Simulation summary

Task: estimate the PBE+U result for ilmenite-type MnNiO3 (R-3) (-1.6% biaxial strain in the (11-20) plane) (remark: doubtful).
Answer: hole eff. mass (directional harmonic avg.) 1.374 m_0

Q: What does DFT (PBEsol) give for SiGe (R-3m) (+2% uniaxial strain along [11-20]) (remark: without LO-TO splitting)?
A: The highest phonon wavenumber at q = 0 (without LO–TO splitting) is 466 cm-1.
As measured, Si0.5Ge0.5 (diamond-type random alloy, Fd-3m) has a highest zone-centre phonon of 490 cm⁻¹ (film, 300 K, Raman scattering).

Q: What does SevenNet-0 (machine-learned potential) give for Cu5In3 (P-6m2)?
A: The bulk modulus K is 97 GPa.

Q: What does DFT (PBE) give for α-quartz GeO2 (P3_221)?
A: The frequency of the lowest Γ-point optical mode (negative values denote imaginary frequencies) is 110.5 cm-1.

Task: estimate the DFT (PBE) result for a two-dimensional crystal of HfVSe4.
Answer: net magnetization 0.00 μ_B/atom

Task: estimate the DFT (PBEsol) result for ScTiC2 (R-3m) (uniaxially strained by +2% along [0001]).
Answer: lattice parameter along the a axis 3.118 angstrom, unit-cell parameter c 15.88 angstrom, ρ_calc 4.353 g/cm3, mean nearest-neighbour distance 2.205 angstrom, shortest Ti nearest-neighbour distance 2.173 angstrom and longest Ti–X distance (X = first-shell neighbor) 2.173 angstrom

Q: What does PET-MAD-S 1.6 (machine-learned potential) give for Ti2NbVSi8 (C222)?
A: The volume is 13.7 A^3/atom.

Q: What does HSE06@PBE give for Zn2SeTe (Pm) (-2.25% biaxial strain in the (001) plane, other dimensions held)?
A: The computed band gap Eg is 2.00 eV.
Experimentally, unstrained ZnSe0.5Te0.5 (alloy, F-43m) has a band gap of 2.3 eV.